Calculated properties

According to HSE06+D3, Sr6Pb2TeBr14 (Cm) has a theoretical smallest valence-to-conduction band separation at the same k-point of 3.18 eV and a ρ of 5.29 g/cc. At the HSE06 level, InTeI (Pmn21) shows a theoretical smallest valence-to-conduction band separation at the same k-point of 2.31 eV. According to HSE06, Ga$_{2}$Sb$_{2}$Te$_{5}$ (P$\bar{3}$m1, #164) has a theoretical smallest valence-to-conduction band separation at the same k-point of 0.58 eV. According to HSE06, SnTiRa$_{2}$O$_{6}$ (P6$_{3}$mc, #186) has a theoretical smallest valence-to-conduction band separation at the same k-point of 4.48 eV. At the HSE06 level, zinc-blende beryllium selenide shows a theoretical smallest valence-to-conduction band separation at the same k-point of 5.37 eV. Experiment gives BeSe (F-43m) a smallest direct gap of 5.5 eV (zincblende, direct gap at zone centre). According to r2SCAN+rVV10, MgTeCl$_{6}$ (P$\bar{3}$1c, #163) has a theoretical smallest valence-to-conduction band separation at the same k-point of 3.33 eV. At the r2SCAN+rVV10 level, tetradymite (Bi$_{2}$Te$_{2}$S) (R$\bar{3}$m, #166) shows a theoretical smallest valence-to-conduction band separation at the same k-point of 0.60 eV. In experiments on it, the band gap is 0.22 eV (polycrystal, from the Seebeck coefficient against temperature). According to HSE06, TiYNaO$_{4}$ (P$\bar{4}$2$_{1}$m, #113) has a theoretical smallest valence-to-conduction band separation at the same k-point of 4.26 eV. According to HSE06, TaO2I (Cm) has a theoretical smallest valence-to-conduction band separation at the same k-point of 1.68 eV. At the r2SCAN+rVV10 level, oxovanadium(IV) hydroxide (Ima2, #46) shows a theoretical smallest valence-to-conduction band separation at the same k-point of 1.46 eV. At the HSE06 level, PbPoO$_{3}$ (P4$_{1}$, #76) shows a theoretical smallest valence-to-conduction band separation at the same k-point of 3.42 eV. At the HSE06 level, PtNa$_{2}$S$_{2}$ (Cmc2$_{1}$, #36) shows a theoretical smallest valence-to-conduction band separation at the same k-point of 2.82 eV, a ρ of 5.02 g/cc and a ΔE vs. competing phases of -41 meV per atom.